First-principles data

* KSbSe2 in P2/c, -4.5% biaxial strain in the (100) plane: PET-MAD-S 1.6 (machine-learned potential) V/N 31.3 Å^3/atom; vs experiment: unstrained KSbSe2 (P-1): volume 30.48 Å³/atom (diffraction)
* AgNaO in I4/mmm: PET-OMAD-S+D3(BJ) (machine-learned potential) V/N 16.2 Å^3/atom; vs experiment: volume 17.43 Å³/atom (diffraction)
* tetragonal Al3Zr, at 2 GPa: r2SCAN meta-GGA V/N 16.9 Å^3/atom; vs experiment: Al3Zr (I4/mmm) at ambient pressure: volume 17.34 Å³/atom (diffraction)
* BiTlS2 in R-3m: DFT (PBE) V/N 27.8 Å^3/atom; vs experiment: volume 26.59 Å³/atom (295 K, diffraction)